Computed values

compound	symmetry	system	method	volume per atom [Å^3/atom]	measured
ordered Sn₀.₅Si₀.₅O₂	Cmmm	biaxial ε_∥ = -1.2%, (010) plane	RPBE	10.3	-
Cd3PSb	Pmm2	-	PET-MAD-S 1.6 (machine-learned potential)	26.9	-
Ga₃P₂As	P3m1	-	DFT (PBEsol)	20.9	-
ZrN	P63/mmc	-	DFT-LDA	11.5	ZrN (Fm-3m): volume 11.99 Å³/atom (diffraction)
sc As	-	-	DFT (PBE)	20.4	As (R-3m): volume 21.33 Å³/atom (78 K, diffraction)
Fe₄CoPt₅	P4/mmm	-2.25% [100] uniaxial strain	EAM (force field)	12.8	-
ordered Zn₀.₅Hg₀.₅Se₀.₅Te₀.₅	R3m	biaxial ε_∥ = -1.5%, (101̄0) plane	PET-MAD-S 1.6 (machine-learned potential)	28.5	-
ordered CdGe₀.₅Si₀.₅N₂	Pc	-	SevenNet-0 (machine-learned potential)	12.9	-
rock-salt PbTe	Fm-3m	-	DFT (PBE)	35.3	volume 33.90 Å³/atom (diffraction)
TiTaSi₂	P6̄m2	-	DFT (PBE)	15.5	-
pyrargyrite Ag₃SbS₃	R3c	-	PET-OMat-S+D3(BJ) (machine-learned potential)	21.3	volume 21.91 Å³/atom (diffraction)
ordered Ga₀.₇₅Al₀.₂₅N	Pmc2₁	-1.5% [100] uniaxial strain	GFN1-xTB (tight binding)	12.7	-